Computed values

Au₂CaO₄ [I4₁/a, no. 88], nitrogen dopant on an oxygen site | r2SCAN with HSE06 band edges | number of unpaired electrons per defect of charge +1: 0.00 | number of unpaired electrons per defect of charge 0: 1 | number of unpaired electrons per defect of charge -1: 0.00
beta-Ga2O3 [C2/m], Fe on Ga's site next to In on Ga's site | hybrid DFT (HSE06) (remark: another spin is within 0.1 eV) | total magnetization for charge state q = +1: 4 μ_B
silicon, pair made of a germanium substitutional and the lithium interstitial | hybrid DFT (HSE06) | total magnetization for charge state q = +1: 0 μ_B
RhSF [P3m1, no. 156], phosphorus dopant on a sulfur site | r2SCAN+rVV10 with HSE06 band edges | number of unpaired electrons per defect of charge +1: 0.00 | number of unpaired electrons per defect of charge 0: 1 | number of unpaired electrons per defect of charge -1: 0.00
LiGaSi2O6 [C2/c], Nd on Li's site | hybrid DFT (HSE06) (remark: further charges may be stable; The perfect crystal gains by a distortion that a defect or a carrier set off in another calculation, so it is probably unstable at 0 K, and these numbers are for the undistorted form; 4f levels left out) | transition level ε(+2/+1) measured from the VBM: 5.67 eV | transition level ε(+2/+1) measured down from the CBM: 0.85 eV
Hg2(AsO4)F [C2/c], F on O's site, site 8f at 0.09 0.06 0.14 | hybrid DFT (HSE06) | transition level ε(+1/0) measured from the VBM: 2.18 eV | transition level ε(+1/0) measured down from the CBM: 0.03 eV
Mg₀.₂₄₆Ca₀.₇₅₄O [Fm3̄m, no. 225], random solid solution | DFT (r2SCAN) | ΔEf: -3.08 eV atom⁻¹
Co₂SrGe₂ [I4/mmm, no. 139], neutral germanium-site vacancy, germanium-rich environment | DFT (r2SCAN) | energy of formation: 2.93 eV
Sr2CuGaO3S [P4/nmm], Cu vacancy | hybrid DFT (HSE06) | transition level ε(0/-1) measured from the VBM: 0.10 eV | transition level ε(0/-1) measured down from the CBM: 1.96 eV
anapaite (Ca₂Fe(PO₄)₂·4H₂O), (001) face, O termination above OH | r2SCAN+U | surface energy: 0.51 J m⁻²
BN [F-43m], vacancy of N next to interstitial H | DFT (r2SCAN) (remark: v_N–H_i(-1) can rearrange into a lower defect; v_N–H_i can rearrange into a lower defect; v_N can rearrange into a lower defect) | pairing energy for (V_{N}-Hᵢ)[-1] from V_{N}[0] + Hᵢ[-1] (positive means attraction): 4.11 eV
OsK₂COBr₅(100) surface [Pnma, no. 62], O termination above Br, C and OsBr₂ | r2SCAN+rVV10 | surface energy: 0.15 J m⁻²
yttrium aluminum garnet (YAG), zirconium dopant on an aluminum site, Wyckoff site 16a, x = 0, y = 0, z = 0 | DD-RSH-CAM (remark: further charges may be stable) | transition level ε(+1/0) measured from the VBM: 7.19 eV | transition level ε(+1/0) measured down from the CBM: 0.95 eV | transition level ε(0/-1) measured from the VBM: 7.35 eV | transition level ε(0/-1) measured down from the CBM: 0.80 eV
AlGaSrSe₄ [P4/nbm, no. 125], neutral aluminum-site vacancy, aluminum-rich environment | r2SCAN+rVV10 | unrelaxed E_form: 5.46 eV | change in net magnetisation: 1 μ_B
Al₂Cu₂TeSe₃ [C2, no. 5], fluorine dopant on a tellurium site | hybrid DFT (HSE06) | transition level ε(+1/-1) measured from the VBM: 1.52 eV | transition level ε(+1/-1) measured down from the CBM: 0.57 eV
Ag₂PdS₂O₈(011) surface [P1̄, no. 2], Ag termination above O, from the bulk band edges | hybrid DFT (HSE06) | VBM depth below vacuum: 7.06 eV
Sc4SeS2 [R-3m], (0001) surface, ending in Sc over S | DFT (r2SCAN) | surface energy: 1.33 J m⁻²
rhombohedral LaAlO3 [R-3c], N on O's site | hybrid DFT (HSE06) (remark: further charges may be stable) | luminescence band width at room temperature for capture of an electron by the defect with charge 0: 0.66 eV
silicon disulfide [P2₁/c, no. 14] | r2SCAN+rVV10 | exfoliation energy: 10.5 meV Å⁻² | E_exfol/atom: 44 meV atom⁻¹ | monolayer ionization energy: 6.72 eV | 1L electron affinity: 3.13 eV | out-of-plane distance between a layer's outermost nuclei: 3.71 Å
Cu2HgSiTe3Se [Cm], Si vacancy, in the growth that favours it most | r2SCAN+rVV10 with HSE06 band edges (remark: further charges may be stable) | formation energy (EF = Eg/2): 1.85 eV
BiLa₃O₃ [C2/m, no. 12] | DFT (r2SCAN) | V/N: 22.6 Å3/atom
HfO2, Al migration by the interstitial mechanism, polar orthorhombic, charge +3 | hybrid DFT (HSE06) (remark: 1 of the search's elastic bands or relaxations gave no result, which could hide a lower path; this method missed its lab check) | [0 0 1] migration barrier: 2.26 eV
M-fergusonite lutetium niobate, cerium dopant on a lutetium site | r2SCAN with HSE06 band edges (remark: further charges may be stable) | zero-phonon line energy E_ZPL for capture of a hole by the defect with charge 0: 3.20 eV | Franck–Condon shift for hole capture at charge 0: 0.70 eV | mean phonon energy Eph for capture of a hole by the 0 charge state: 77 meV | Huang–Rhys factor (lower bound) for hole capture in the 0 charge state: 9.0 | classical activation barrier to radiationless hole capture at a centre of charge 0: 2.26 eV | PL peak position for radiative hole capture by the 0 charge state: 2.51 eV
C8H6Cl2Cu2N4 [P21/c] | r2SCAN+rVV10 | V/N: 11.3 Å3/atom; vs measured: volume 11.96 Å³/atom (296 K, diffraction)